Task: estimate the DFT-PBEsol result for cubic Li3Sb (+1.6% [110] uniaxial strain).
Answer: atomic volume 17 A^3/atom
As measured, unstrained Li3Sb (Fm-3m) has a volume of 17.75 Å³/atom (diffraction).

Task: estimate the DFT-PBEsol result for hcp Y (P63/mmc).
Answer: atomic volume 31 A^3/atom
In experiments on it, the volume is 33.18 Å³/atom (diffraction).

Q: What does SevenNet-l3i5 (machine-learned potential) give for HfPtSi (F-43m) (+1.5% biaxial strain in the (111) plane)?
A: The atomic volume is 19 A^3/atom.
In the lab, unstrained HfPtSi (Pnma) shows a volume of 15.91 Å³/atom (diffraction).

Task: estimate the PW91 result for tetragonal YPO4.
Answer: atomic volume 12 A^3/atom
In experiments on it, the volume is 11.87 Å³/atom (diffraction).

Q: What does DFT (LDA) give for Ti2CSn MAX phase?
A: The atomic volume is 14 A^3/atom.

Q: What does PBE+D3(BJ) give for K4I3F (Pm-3m)?
A: The atomic volume is 39 A^3/atom.

Q: What does MACE-MPA-0 (machine-learned potential) give for TiAg3 (P4/mmm)?
A: The atomic volume is 18 A^3/atom.

Task: estimate the SevenNet-l3i5 (machine-learned potential) result for rutile IrO2 (+2.4% equibiaxial strain in (001)).
Answer: atomic volume 11 A^3/atom
Experiment gives unstrained IrO2 (P42/mnm) a volume of 10.68 Å³/atom (diffraction).

Task: estimate the GFN1-xTB (tight binding) result for fluorite-type CoSi2.
Answer: atomic volume 14 A^3/atom
When it is measured, the volume is 12.87 Å³/atom (diffraction).

Q: What does DFT-PBE give for rutile OsO2 (under an applied pressure of 15 GPa)?
A: The atomic volume is 10 A^3/atom.
In experiments on OsO2 (P42/mnm) at ambient pressure, the volume is 10.75 Å³/atom (diffraction).

Task: estimate the DFT (LDA) result for CaZn2P2 (P-3m1) (under an applied pressure of 5 GPa).
Answer: atomic volume 17 A^3/atom
As measured, CaZn2P2 (P-3m1) at ambient pressure has a volume of 19.31 Å³/atom (diffraction).

Q: What does MACE-MPA-0 (machine-learned potential) give for zinc-blende CdTe (F-43m)?
A: The atomic volume is 37 A^3/atom.
In experiments on it, the volume is 34.01 Å³/atom (diffraction).

Task: estimate the DFT-PBEsol result for Ag2CuIn (P-6m2).
Answer: atomic volume 17 A^3/atom

Task: estimate the PET-OMat-S (machine-learned potential) result for Mo3NbN4 (P4/mmm).
Answer: atomic volume 10 A^3/atom

Q: What does MACE-MPA-0 (machine-learned potential) give for cubic Laves phase LuAl2 (Fd-3m)?
A: The atomic volume is 19 A^3/atom.

Q: What does DFT-PBEsol give for ordered In0.25Ga0.5Al0.25As (I-42m)?
A: The atomic volume is 24 A^3/atom.